DFT results

rev-vdW-DF2 gives copper niobium selenide [P$\bar{4}$2m] (with -3% equibiaxial strain parallel to (001) in the ordered crystal's frame) a theoretical max. energy gap near E$_F$ of 1.182 eV and a theoretical E$_{LUMO}$ − E$_{HOMO}$ of 1.182 eV. Experimentally, unstrained Cu3NbSe4 (P-43m) has a band gap of 2.14 eV (powder, optical absorption).
PBE0 gives As$_2$K$_4$Zn [R$\bar{3}$m] a theoretical max. energy gap near E$_F$ of 2.225 eV and a theoretical E$_{LUMO}$ − E$_{HOMO}$ of 2.225 eV.
DFT-PBE gives TiSiO4 [I-4] a theoretical max. energy gap near E$_F$ of 4.034 eV and a theoretical E$_{LUMO}$ − E$_{HOMO}$ of 4.034 eV.
DFT-PBEsol predicts that lanthanum dititanate [Cmc2$_1$] has a theoretical max. energy gap near E$_F$ of 2.811 eV and a theoretical E$_{LUMO}$ − E$_{HOMO}$ of 2.811 eV. When La2Ti2O7 (monoclinic perovskite, P21) is measured, the band gap is 3.8 eV.
DFT-HSE06 predicts that C$_2$SiSn [P3m1] has a theoretical max. energy gap near E$_F$ of 1.602 eV and a theoretical E$_{LUMO}$ − E$_{HOMO}$ of 1.602 eV.
DFT (LDA) gives a neutral Si vacancy ($\mathrm{V_{Si}}$) (site 4 of 4) in C$_5$Si$_4$Sn [R3m] (40 atoms per supercell) a theoretical max. energy gap near E$_F$ of 0.670 eV and a theoretical E$_{LUMO}$ − E$_{HOMO}$ of 0.000 eV.
DFT-HSE06 predicts that ScAl3O6 [R3] has a theoretical max. energy gap near E$_F$ of 7.118 eV and a theoretical E$_{LUMO}$ − E$_{HOMO}$ of 7.118 eV.
DFT-PBEsol predicts that Ga replacing Zn ($\mathrm{Ga_{Zn}}$) in MgO$_2$Zn [R$\bar{3}$m] (site fraction 1/7) has a theoretical max. energy gap near E$_F$ of 2.292 eV and a theoretical E$_{LUMO}$ − E$_{HOMO}$ of 0.000 eV. Experiment gives Mg0.5Zn0.5O (alloy) a band gap of 4.5 eV (film, metastable solid solution).
DFT-HSE06 predicts that an ultrathin sheet of Sb$_2$Se$_2$Te has a theoretical max. energy gap near E$_F$ of 1.169 eV and a theoretical E$_{LUMO}$ − E$_{HOMO}$ of 1.169 eV.
vdW-DF2 gives hafnium disulfide [P6$_3$mc] a theoretical max. energy gap near E$_F$ of 0.982 eV and a theoretical E$_{LUMO}$ − E$_{HOMO}$ of 0.982 eV. In the lab, HfS2 (hexagonal) shows a band gap of 2.0 eV (indirect).
DFT-PBE predicts that Ga replacing Zn ($\mathrm{Ga_{Zn}}$) (site 5 of 5) in Mg$_2$O$_7$Zn$_5$ [R3m] (site fraction 1/15) has a theoretical max. energy gap near E$_F$ of 0.577 eV and a theoretical E$_{LUMO}$ − E$_{HOMO}$ of 0.000 eV.
DFT-PBEsol gives C replacing N ($\mathrm{C_{N}}$) (site 2 of 4) in Al$_3$GaN$_4$ [Pm] (site fraction 1/16) a theoretical max. energy gap near E$_F$ of 2.996 eV and a theoretical E$_{LUMO}$ − E$_{HOMO}$ of 0.000 eV. In experiments on Al0.75Ga0.25N (alloy, wurtzite, P63mc), the band gap is 5.25 eV (film, 300 K, deep-UV photoluminescence).
DFT-PBEsol predicts that F replacing O ($\mathrm{F_{O}}$) (site 4 of 4) in Mg$_7$O$_8$Zn [P2/m] (site fraction 1/16) has a theoretical max. energy gap near E$_F$ of 3.199 eV and a theoretical E$_{LUMO}$ − E$_{HOMO}$ of 0.000 eV.
DFT-r2SCAN gives N$_3$PSn [Amm2] a theoretical max. energy gap near E$_F$ of 1.785 eV and a theoretical E$_{LUMO}$ − E$_{HOMO}$ of 1.785 eV.
DFT-r2SCAN gives As$_4$Ga$_5$P [Cm] a theoretical max. energy gap near E$_F$ of 1.129 eV and a theoretical E$_{LUMO}$ − E$_{HOMO}$ of 1.129 eV. In experiments on GaP0.2As0.8 (alloy, F-43m), the band gap is 1.65 eV (300 K, direct, electroreflectance).
DFT-PBE gives a neutral O interstitial defect ($\mathrm{O_{i}}$) in C$_4$Si$_3$Sn [R3m] (32 atoms per supercell) a theoretical max. energy gap near E$_F$ of 0.264 eV and a theoretical E$_{LUMO}$ − E$_{HOMO}$ of 0.264 eV.